r2SCAN+rVV10 run on Ga2SnGe2Te3 (space group R3m, rhombohedral) finished: mean atomic volume = 30 Å^3/atom
DFT-r2SCAN run on ordered BSe0.25S0.75 (space group P-3m1, trigonal) finished: mean atomic volume = 15 Å^3/atom
DFT-HSE06 run on NaReO4 (space group I41/a) finished: calculated lowest direct bandgap = 5.14 eV
r2SCAN+U run on Cr3(BO3)2 (space group P2/m, monoclinic) finished: mean atomic volume = 12 Å^3/atom
r2SCAN+rVV10 run on CsAsF6 (space group R-3, rhombohedral) finished: formation energy per atom = -2.7 eV per atom
r2SCAN+rVV10 run on orthorhombic Cu2MnGeS4 finished: largest site-resolved magnetic moment = 4.14 μB, magnetisation μ0M = 0.00 T; vs experiment: ordered moment 4.3 μB (for Mn, neutron diffraction)
DFT-r2SCAN run on ThSi2-type BaGe2 (space group I4_1/amd, tetragonal) finished: density ρ = 5.54 g cm⁻³, signed distance to the hull of all other phases (positive above) = 50 meV per atom, density of states at the Fermi energy = 0.36 per eV per atom; vs experiment: density 5.6 g/cm³ (alpha-ThSi2 type, high-pressure phase, measured density)
r2SCAN+rVV10 run on AgScTe2 (space group R-3m) finished: mean atomic volume = 26 Å^3/atom
r2SCAN+rVV10 run on CaPbTeO6 (space group P4_2nm, tetragonal) finished: mean atomic volume = 13 Å^3/atom
DFT-r2SCAN run on NiPtTe2 (space group R-3m, rhombohedral) finished: net spin moment = 0.0 Bohr magnetons per atom
DFT-HSE06 run on Ag2SrSiS4 (space group I-42m, tetragonal) finished: calculated lowest direct bandgap = 2.45 eV, density ρ = 4.30 g cm⁻³, signed distance to the hull of all other phases (positive above) = -25 meV per atom; vs experiment: density 4.379 g/cm³ (tetragonal, X-ray density)
DFT-PBE run on Sc2TiCrC4 (space group Immm, orthorhombic) finished: largest site-resolved magnetic moment = 0.85 μB, magnetisation μ0M = 0.00 T, absolute spin polarisation at the Fermi level = 0.0 %, energy by which FM order is favored over the best competing order = -18.9 meV per magnetic atom
HSEsol run on K2PdS2 (space group Immm) finished: calculated bandgap energy = 2.2 eV
DFT-r2SCAN run on Co6Ga2Se7S2 (space group F222, orthorhombic) finished: formation energy per atom = -0.4 eV per atom
r2SCAN0 run on Ni2In-type SrF2 (space group P63/mmc) finished: calculated lowest direct bandgap = 9.71 eV, density ρ = 5.04 g cm⁻³, signed distance to the hull of all other phases (positive above) = 145 meV per atom; vs experiment: SrF2 (Fm-3m): density 4.24 g/cm³ (theoretical full density)
DFT-PBE run on AgF4 (space group R-3) finished: density ρ = 3.73 g cm⁻³, signed distance to the hull of all other phases (positive above) = 41 meV per atom, cohesion energy = 2.21 eV per atom, density of states at the Fermi energy = 1.07 per eV per atom